Relaxed structures from a DFT study of Ru on Y's site in Y3Al5O12 (Ia-3d)

They can include metastable forms and reference structures, such as a clean host or a free molecule. Learned potentials proposed many of the starting structures, and made any amorphous part.

A periodic cell (Al20O48RuY11, charge +2, net moment 1 μB), relaxed in HSE06 with forces of up to 0.18 eV/Å left:
80
Lattice="6.0052 6.0052 -6.0052 6.0052 6.0052 6.0052 6.0052 -6.0052 -6.0052" pbc="T T T"
O 11.963 0.657 -9.969
Al 10.58 0.006 -9.005
Al 9.035 2.978 -9.006
O 13.248 2.251 -8.522
O 9.422 1.188 -8.411
Al 11.963 2.993 -7.451
O 8.439 3.341 -7.23
O 7.776 -0.376 -6.623
O 6.575 -4.216 -6.373
O 12.609 4.206 -6.359
O 11.369 1.778 -6.34
Al 8.988 -1.518 -6.019
Al 11.979 0.007 -5.954
Y 8.988 1.486 -6.019
Al 9.019 4.491 -6.011
Y 15.034 4.515 -5.986
Al 12 6 -6.008
O 6.579 1.776 -5.671
O 7.808 5.638 -5.504
O 10.229 -0.394 -5.445
O 13.803 6.364 -5.407
O 8.38 -2.64 -4.779
O 14.419 2.652 -4.798
O 9.58 3.367 -4.766
Y 6.031 -2.96 -4.532
Al 5.997 2.988 -4.516
Y 11.993 3.026 -4.492
O 6.347 -0.619 -4.236
O 12.397 0.597 -4.231
O 11.578 5.406 -4.199
O 8.656 1.133 -3.64
O 15.449 4.812 -3.604
O 9.182 7.208 -3.561
O 4.782 2.376 -3.379
O 7.212 3.472 -3.363
O 13.244 8.398 -3.38
Al 8.921 2.874 -3.062
Y 4.503 0.006 -2.994
Al 7.487 -0.034 -3.02
Y 10.514 -0.035 -3.023
Al 3.018 3 -3.005
Y 13.514 5.999 -3.008
Al 10.446 6.064 -3.024
O 4.846 -2.419 -2.657
Ru 7.504 6.289 -2.696
O 10.747 2.455 -2.649
O 13.223 3.605 -2.646
O 8.621 -1.245 -2.402
O 2.631 1.207 -2.395
O 9.024 5.118 -2.38
O 6.384 0.603 -1.798
O 5.864 5.502 -1.839
O 11.6 6.608 -1.818
Y 6.037 2.944 -1.526
Al 11.991 3.004 -1.517
Y 12.037 9.005 -1.512
O 8.452 2.646 -1.222
O 3.635 3.383 -1.225
O 9.649 8.667 -1.23
O 7.754 6.5 -0.719
O 4.228 -0.376 -0.621
O 10.271 0.357 -0.543
O 11.354 4.22 -0.401
Al 0.087 -0.046 -0.079
Y 2.97 1.479 -0.033
Al 9.028 1.491 -0.002
Al 11.982 6.006 -0.027
Al 9.054 7.564 -0.008
Y 8.982 4.48 0.058
O 6.63 4.231 0.343
O 5.386 1.778 0.38
O 11.437 10.242 0.373
O 10.167 6.351 0.58
O 9.655 2.611 1.216
Al 6.03 2.997 1.482
O 8.661 4.775 2.385
O 4.796 3.581 2.609
Al 3.046 3.041 2.999
Al 7.526 5.992 2.99
O 6.366 5.376 4.166

A periodic cell (Al20O48RuY11, net moment 3 μB), relaxed in HSE06 with forces of up to 0.16 eV/Å left:
80
Lattice="6.0052 6.0052 -6.0052 6.0052 6.0052 6.0052 6.0052 -6.0052 -6.0052" pbc="T T T"
O 11.799 0.611 -10.161
Al 10.575 0.003 -9.02
Al 9.02 2.995 -9.013
Al 14.979 3.014 -8.991
O 13.224 2.493 -8.611
O 9.413 1.193 -8.417
Al 11.996 3.027 -7.49
O 8.417 3.334 -7.233
O 7.795 -0.369 -6.623
O 6.605 -4.207 -6.381
O 11.407 1.794 -6.372
O 12.605 4.226 -6.345
Al 9.012 -1.507 -6.021
Y 9.019 1.488 -6.009
Al 9.021 4.487 -6.035
Y 15.027 4.512 -6.003
Al 6.047 5.986 -6.014
Al 12 6.007 -6.002
O 6.599 1.777 -5.674
O 10.249 -0.379 -5.459
O 7.797 5.613 -5.526
O 13.801 6.37 -5.392
O 8.412 -2.639 -4.801
O 14.421 2.665 -4.784
O 9.614 3.368 -4.802
Y 6.033 -2.994 -4.496
Al 5.994 2.976 -4.523
Y 12 3.009 -4.496
O 6.382 -0.605 -4.218
O 12.361 0.618 -4.197
O 11.605 5.408 -4.202
O 8.667 1.187 -3.628
O 15.421 4.809 -3.602
O 9.207 7.14 -3.59
O 4.785 2.384 -3.376
O 7.218 3.483 -3.396
O 13.225 8.393 -3.374
Y 4.504 -0.004 -3.008
Al 7.513 0.001 -3.007
Y 10.51 0 -3.005
Al 3.016 3.008 -3.003
Al 8.97 2.997 -3.025
Al 10.446 5.995 -3.001
Y 13.511 6.003 -3.006
Ru 7.508 6.054 -2.955
O 4.789 -2.391 -2.637
O 10.775 2.447 -2.631
O 13.226 3.618 -2.64
O 8.661 -1.193 -2.387
O 2.629 1.212 -2.399
O 9.223 4.854 -2.393
O 5.809 5.419 -1.871
O 6.382 0.605 -1.794
O 11.608 6.599 -1.811
Y 6.039 2.988 -1.525
Al 12.008 3.016 -1.502
Y 12.002 9.005 -1.515
O 8.411 2.63 -1.207
O 3.624 3.377 -1.227
O 9.614 8.643 -1.211
O 4.227 -0.373 -0.621
O 10.246 0.374 -0.557
O 7.798 6.405 -0.511
O 11.393 4.225 -0.377
Y 2.971 1.478 -0.016
Al 9.013 1.503 0.011
Y 8.985 4.516 0.006
Al 6.043 6.025 0.01
Al 12.001 6.002 -0.01
Al 9.026 7.526 0.023
O 5.386 1.778 0.371
O 6.605 4.21 0.361
O 11.408 10.214 0.364
O 10.228 6.374 0.61
O 9.628 2.627 1.22
Al 6.004 2.989 1.492
O 8.634 4.791 2.395
O 4.768 3.552 2.621
Al 7.505 6.003 3.002
O 6.349 5.383 4.186

A periodic cell (Al20O48RuY11, net moment 1 μB), relaxed in HSE06:
80
Lattice="6.0052 6.0052 -6.0052 6.0052 6.0052 6.0052 6.0052 -6.0052 -6.0052" pbc="T T T"
O 11.791 0.54 -10.186
Al 9.023 -2.986 -8.998
Al 10.598 -0.01 -8.978
Al 9.02 3.001 -9.008
Al 14.964 2.997 -8.988
O 13.213 2.572 -8.63
O 9.426 1.2 -8.408
Al 12.001 3.031 -7.489
O 8.413 3.352 -7.216
O 7.795 -0.354 -6.62
O 6.624 -4.226 -6.357
O 11.412 1.797 -6.368
O 12.594 4.233 -6.329
Al 9.012 -1.491 -6.012
Y 9.027 1.492 -6.018
Al 9.054 4.466 -6.013
Y 15.005 4.517 -6.007
Al 11.998 6.015 -5.988
O 6.602 1.79 -5.652
O 10.237 -0.362 -5.427
O 7.806 5.556 -5.367
O 13.796 6.382 -5.391
O 8.408 -2.615 -4.803
O 14.43 2.674 -4.775
O 9.636 3.346 -4.791
Y 6.039 -3 -4.466
Al 5.965 2.994 -4.537
Y 12.021 2.997 -4.489
O 6.382 -0.599 -4.209
O 12.351 0.624 -4.179
O 11.608 5.428 -4.193
O 8.635 1.223 -3.603
O 15.419 4.813 -3.582
O 9.227 7.181 -3.64
O 4.81 2.404 -3.354
O 7.21 3.641 -3.445
O 13.226 8.391 -3.354
Ru 7.526 5.684 -3.332
Y 4.505 0 -3.001
Al 7.507 0.001 -2.989
Y 10.511 0.003 -3
Al 9.021 2.99 -3.009
Al 10.429 6.032 -3.01
Y 13.515 6.008 -2.999
O 4.774 -2.377 -2.621
O 10.794 2.426 -2.613
O 13.23 3.615 -2.625
O 9.243 4.819 -2.462
O 8.674 -1.174 -2.375
O 2.641 1.22 -2.396
O 6.369 0.604 -1.78
O 5.766 5.358 -1.809
O 11.596 6.605 -1.8
Y 6.018 3.026 -1.486
Al 12.022 3.007 -1.481
Y 11.995 8.993 -1.508
O 8.394 2.649 -1.222
O 3.619 3.372 -1.206
O 9.608 8.643 -1.205
O 4.2 -0.354 -0.597
O 10.228 0.388 -0.569
O 11.399 4.221 -0.366
O 7.807 6.379 -0.446
Al 11.999 -0.008 -0.008
Y 2.99 1.514 0.018
Al 8.999 1.52 0.007
Y 8.976 4.538 0.007
Al 6.054 6.02 -0.009
Al 12.001 6.003 0.001
Al 9.017 7.521 0.026
O 11.386 10.22 0.346
O 5.386 1.795 0.373
O 6.61 4.202 0.393
O 10.24 6.384 0.626
O 9.623 2.634 1.221
Al 6.004 2.992 1.514
O 8.634 4.797 2.405
O 4.775 3.569 2.643
Al 7.509 6.016 3.005
O 6.38 5.404 4.228

A periodic cell (Al20O48RuY11, charge +2, net moment 1 μB), relaxed in DD-RSH-CAM:
80
Lattice="6.0052 6.0052 -6.0052 6.0052 6.0052 6.0052 6.0052 -6.0052 -6.0052" pbc="T T T"
O 12.018 0.673 -9.893
Al 10.599 0.01 -8.981
Al 9.038 2.974 -9.011
O 13.259 2.306 -8.485
O 9.429 1.187 -8.426
Al 11.95 3.008 -7.438
O 8.458 3.328 -7.241
O 7.779 -0.375 -6.615
O 6.553 -4.219 -6.378
O 11.369 1.788 -6.334
O 12.586 4.212 -6.344
Al 8.984 -1.522 -6.023
Al 11.974 0.008 -5.951
Y 8.983 1.486 -6.027
Al 9.019 4.486 -6.032
Y 15.044 4.523 -5.978
Al 11.996 6 -6.008
O 6.558 1.768 -5.681
O 7.805 5.642 -5.621
O 10.224 -0.399 -5.463
O 13.81 6.361 -5.416
O 8.388 -2.645 -4.783
O 14.442 2.667 -4.794
O 9.551 3.368 -4.77
Y 6.036 -2.954 -4.533
Al 5.998 2.976 -4.522
Y 11.982 3.033 -4.486
O 6.348 -0.61 -4.233
O 12.392 0.585 -4.239
O 11.561 5.427 -4.189
O 8.667 1.11 -3.638
O 15.468 4.822 -3.583
O 9.154 7.212 -3.52
O 4.779 2.389 -3.381
O 7.212 3.384 -3.364
O 13.241 8.402 -3.379
Y 10.51 -0.055 -3.053
Al 8.915 2.838 -3.069
Al 9.05 -2.957 -3.001
Y 4.507 0.005 -2.997
Al 7.49 -0.04 -3.021
Al 3.021 3.002 -3.006
Y 13.514 5.999 -3.009
Al 10.427 6.062 -3.01
O 4.848 -2.433 -2.66
O 10.745 2.473 -2.654
O 13.216 3.595 -2.648
Ru 7.505 6.366 -2.625
O 8.627 -1.245 -2.418
O 2.627 1.2 -2.415
O 8.985 5.16 -2.351
O 6.388 0.586 -1.803
O 5.877 5.52 -1.812
O 11.592 6.591 -1.818
Y 6.048 2.932 -1.528
Al 11.984 3.005 -1.517
Y 12.04 8.99 -1.516
O 8.467 2.639 -1.221
O 3.609 3.375 -1.226
O 9.65 8.676 -1.218
O 7.753 6.534 -0.677
O 4.233 -0.378 -0.613
O 10.274 0.352 -0.532
O 11.372 4.217 -0.395
Y 2.962 1.477 -0.056
Al 9.036 1.488 -0.001
Al 11.982 6.002 -0.029
Al 9.069 7.577 0.007
Y 8.979 4.478 0.06
O 6.624 4.227 0.348
O 5.407 1.778 0.371
O 11.467 10.242 0.367
O 10.166 6.349 0.569
O 9.642 2.612 1.212
Al 6.032 2.988 1.479
O 8.665 4.778 2.393
O 4.795 3.553 2.603
Al 7.524 5.99 2.972
O 6.348 5.373 4.123
Al 6.1 5.947 5.859
